Calculated properties

Crystal; Space group; Case; Functional; Remark; IP [eV]; measured
CdSe; -; (10-10) film, about 15 Å thick; PBEsol; -; 5.69; -
2H-WS2; P63/mmc; sheet, 2 layers; LDA; -; 5.50; WS2 (R3m): ionisation energy = 5.74 eV (film, 1 layer)
InGaS2; R3m; sheet, 3 layers; r2SCAN; doubtful; 6.54; -
Sb4SeTe5; -; neutral selenium-on-tellurium antisite (Se_Te) (site 2 of 3) in a sheet, 20-atom cell; HSE06@PBE; doubtful; 5.27; -
InAl2P2As(11-20) surface; P3m1, no. 156; 4.0 Å film; HSE06@PBE; -; 6.12; -
GeO2; -; slab cut parallel to the (001) plane, about 11 Å thick, with S for the outermost O; PBE0@PBE; -; 8.19; -
LiGaS2(11-20) surface; P3m1, no. 156; 11.4 Å film; PBE0@PBE; -; 6.98; -
monoclinic ZrO2(001) surface; -; 10.4 Å film; HSE06@PBE; -; 8.25; -